Simulation summary

compound  symmetry  system  theory  remark  result  observed
monoclinic SbGaSe₂Te  C2/m  (100) in-plane biaxial strain of +3%, no out-of-plane cell relaxation  PBE+D3(BJ)  doubtful  mean density of states in a window of roughly ±0.2 eV centred on EF 0.286 states/eV per atom; strain energy 14.12 meV per atom  -
monoclinic Cd₄SSeTe₂  P2/m  -  PW91  -  mean density of states in a window of roughly ±0.2 eV centred on EF 0.270 states/eV per atom  -
TaSi3C4  P3m1  -  PBE+SOC  -  mean density of states in a window of roughly ±0.2 eV centred on EF 0.339 states/eV per atom  -
hexagonal Mn₂SbPb  P-6m2  +2% (0001) biaxial strain  MS2  -  mean density of states in a window of roughly ±0.2 eV centred on EF 0.431 states/eV per atom; ⟨vF⟩ 5.967 10⁵ m/s; degree of spin polarisation around EF 1.65 %; maximum spin magnetic moment on a single atom 3.574 μB  -
monoclinic TaNb₂TiC₄  P2/m  -  optB86b-vdW  -  mean density of states in a window of roughly ±0.2 eV centred on EF 0.356 states/eV per atom  -
rhombohedral FeLaO₃  R-3c  R3c starting geometry  PBE+rVV10L  -  mean density of states in a window of roughly ±0.2 eV centred on EF 0.537 states/eV per atom; degree of spin polarisation around EF -63.34 %; maximum spin magnetic moment on a single atom 2.631 μB  FeLaO3 (Pnma): ordered moment = 4.65 μB (for Fe, 43 K, neutron powder diffraction)
hexagonal SbNbTe₄  P-6m2  -  optB88-vdW  -  mean density of states in a window of roughly ±0.2 eV centred on EF 0.867 states/eV per atom  -
hexagonal TiNbS₄  P-6m2  -  LDA  -  mean density of states in a window of roughly ±0.2 eV centred on EF 0.551 states/eV per atom  -
β′-ZnAg  Pm-3m  -  GGA-PBE  -  mean density of states in a window of roughly ±0.2 eV centred on EF 0.250 states/eV per atom; ⟨vF⟩ 14.02 10⁵ m/s; GH 22.27 GPa; Young's modulus E in the Hill approximation 61.80 GPa; C11 97.69 GPa; C12 88.77 GPa  C11 = 101.9 GPa (ultrasonic pulse-echo data of Matsuo 1980)
tetragonal MoWGe₂Si₂  P4mm  +1% strain applied along the [110] axis  GGA-PBE  -  mean density of states in a window of roughly ±0.2 eV centred on EF 0.154 states/eV per atom; strain energy 1.671 meV per atom; uniaxial tensile stress (negative in compression) 3.766 GPa  -
hexagonal PtGe  P6₃mc  -  GGA-PBEsol  -  mean density of states in a window of roughly ±0.2 eV centred on EF 0.356 states/eV per atom; ⟨vF⟩ 8.800 10⁵ m/s  -
monoclinic Bi₂In₂Ni₃  C2/m  -  TPSS  -  mean density of states in a window of roughly ±0.2 eV centred on EF 0.519 states/eV per atom  -
monoclinic Fe₇Mn  P2/m  -  WC  -  mean density of states in a window of roughly ±0.2 eV centred on EF 0.977 states/eV per atom; degree of spin polarisation around EF 45.01 %; maximum spin magnetic moment on a single atom 2.294 μB  -
tetragonal TlH₂F  P4/mmm  keeping the InH₂F lattice  GGA-PBEsol  -  mean density of states in a window of roughly ±0.2 eV centred on EF 0.082 states/eV per atom  -
orthorhombic Hf₄CN₃  Pmmm  -2.4% strain applied along the [001] axis  GGA-PBE  -  mean density of states in a window of roughly ±0.2 eV centred on EF 0.274 states/eV per atom; strain energy 8.913 meV per atom; uniaxial tensile stress (negative in compression) -10.04 GPa  -
Na2ScBiSb  P4/nmm  at 0.5 GPa  GGA-PBEsol  -  mean density of states in a window of roughly ±0.2 eV centred on EF 0.827 states/eV per atom  -